Simulation summary

rock-salt silver bromide
functional: HSE06
calculated least direct gap: 3.78 eV
calculated band gap with spin-orbit coupling: 1.95 eV
experimental value: band gap 2.5 eV (powder, UV-vis diffuse reflectance); AgBr (phase not stated): smallest direct gap 4.44 eV (4.2 K, exciton peak plus binding energy, optical absorption)

K3 O7 Pu1 Si2 (Cmcm, orthorhombic)
functional: r2SCAN
calculated least direct gap: 1.13 eV
calculated band gap with spin-orbit coupling: 0.69 eV